At the WC level, Pb4SSe3 in Pmm2 shows a calculated energy band gap of 0.23 eV.

According to HSE06@PBE, 4H-ZnS in P63mc (-1.6% biaxial strain in the (0001) plane) has a calculated energy band gap of 3.46 eV. In the lab, unstrained ZnS (4H, P63mc) shows a band gap of 3.85 eV.

According to vdW-DF-cx, tetragonal ZrO$_2$ has a calculated energy band gap of 3.92 eV. As measured, it has a band gap of 5.8 eV (tetragonal).

At the DFT (r2SCAN) level, ordered W$_{0.5}$Mo$_{0.5}$S$_{1.5}$Te$_{0.5}$ in P3m1 (+1.5% biaxial strain in the (0001) plane) shows a calculated energy band gap of 0.00 eV.

At the B3LYP level, SrCaF4 in R-3m shows a calculated energy band gap of 9.38 eV.

At the LDA (VWN) level, diamond-cubic Ge in Fd-3m shows a calculated energy band gap of 0.00 eV.

According to HSEsol, ZrSe2 in P21/c has a calculated energy band gap of 0.95 eV. When ZrSe2 (P-3m1) is measured, the band gap is 1.18 eV.

At the DFT-PBE level, wurtzite InSb in P63mc (+1.6% biaxial strain in the (0001) plane) shows a calculated energy band gap of 0.00 eV. As measured, unstrained InSb (ZnS type, F-43m) has a band gap of 0.17 eV (298 K).